Simulation summary

Formula; Symmetry; System; measured; Theory; Remark; Result
Bi₄PO₄I; C2/m, No. 12; -; -; SevenNet-0 (machine-learned potential); -; energy of formation -0.87 eV per atom
Hg₃MgSe₄; Pm, No. 6; -; -; r²SCANh; -; calculated band gap 0.65 eV
Sn₂Mn₃V₃; Pm, No. 6; -; -; PBEsol; -; "density of states within about 0.2 eV of the Fermi level 0.800 states/eV per atom; spin polarisation near the Fermi level 6.73 %; largest spin moment on one atom 1.643 μB"
BaCoP2O7; P-1; -; -; r2SCAN; -; net moment 0.27 μB per atom
A-type Y₂O₃; P3̄m1, No. 164; strained +4.5% in shear between [112̄0] and [0001]; unstrained Y2O3 (bixbyite, Ia-3): band gap = 5.5 eV; GW (G0W0@PBE); -; calculated smallest direct gap 6.016 eV
CoNi3; I4/mmm; +1% uniaxial strain along [001]; unstrained CoNi3 (Fm-3m): ordered moment = 1.9 μB (for Co, neutron diffraction); PBEsol; -; "density of states within about 0.2 eV of the Fermi level 1.270 states/eV per atom; mean Fermi velocity 2.616 10⁵ m/s; spin polarisation near the Fermi level -74.19 %; largest spin moment on one atom 1.728 μB; energy relative to the unstrained cell 0.538 meV/atom; uniaxial stress, positive in tension 1.973 GPa"
Li2ZrMoO4; P-6m2; +3% biaxial strain in the (0001) plane; -; PBE; -; density of states within about 0.2 eV of the Fermi level 0.601 states/eV per atom
Al₂ScN₃; Cm, No. 8; ε_[100] = +2.4%, uniaxial; -; PBE; -; "lattice constant a 12.04 Å; lattice constant b 3.241 Å; lattice constant c 7.612 Å; density 3.246 g/cm³; mean distance to the nearest neighbour 1.938 Å; shortest distance from Sc to its first shell of neighbours 2.029 Å"
Te-I; -; -; highest zone-centre phonon = 140 cm⁻¹ (trigonal, 300 K, Raman scattering); PBE+D3(BJ); without LO-TO splitting; top optical phonon 128 cm⁻¹
SnMgO2; -; sheet; -; GLLB-SC; -; hole mass (harmonic mean over directions) 1.371 m_e
Sc₂ZnO₄; Fd3̄m, No. 227; -; -; MACE-MPA-0 (machine-learned potential); -; "shear modulus (Hill average) 70.01 GPa; Young's modulus (Hill average) 183.0 GPa; elastic constant C11 224.4 GPa; elastic constant C12 124.6 GPa; elastic constant C44 87.82 GPa; Poisson's ratio (Hill average) 0.307"
TiPS4; -; sheet; -; PBEsol; -; "density of states within about 0.2 eV of the Fermi level 0.361 states/eV per atom; spin polarisation near the Fermi level 1.51 %; largest spin moment on one atom 0.331 μB"
PbGe₅; I4̄m2, No. 119; -; -; LDA; -; volume 24.2 Å³ per atom
MnS; P6₃/mmc, No. 194; at p = 7.5 GPa; -; TPSS; -; net moment 0.00 μB per atom
Al₂GaInSb₄; Pmm2, No. 25; -; -; r2SCAN; -; mean electron mass 0.14 electron masses
Cd₃Se₂Te; P3m1, No. 156; +2% (0001) biaxial strain; -; r2SCAN; -; strain normal to the (0001) plane -1.690 %
Nb5N6; P63/mcm; -; -; optB88-vdW; doubtful: it includes the strain energy of another functional's geometry; energy of formation -1.31 eV per atom
RhNi; R-3m; -; -; WC; -; volume 12.3 Å³ per atom
InAu₂EuLu; P4₂/mnm, No. 136; -; -; PBE+U; -; largest spin moment on one atom 6.740 μB
GaInY₆N₈; C2/m, No. 12; -; -; LDA; -; hole mass (harmonic mean over directions) 0.615 m_e
Al₂CoCu; P4/mmm, No. 123; using the TiCoAl₂ cell parameters; -; PBE; doubtful; net moment 0.06 μB per atom
Ti₂HfBa₃O₉; Pmm2, No. 25; -; -; PW91; -; mean electron mass 0.76 electron masses
NbS₂; P3̄m1, No. 164; +3% (0001) biaxial strain; -; LDA; -; "density of states within about 0.2 eV of the Fermi level 0.668 states/eV per atom; mean Fermi velocity 4.163 10⁵ m/s"
NbRuSr₂O₆; C2/m, No. 12; (001) in-plane biaxial strain of +1.6%, no out-of-plane cell relaxation; -; PBEsol; -; "mean distance to the nearest neighbour 2.122 Å; shortest distance from Sr to its first shell of neighbours 2.634 Å; longest distance from Sr to its first shell of neighbours 3.015 Å"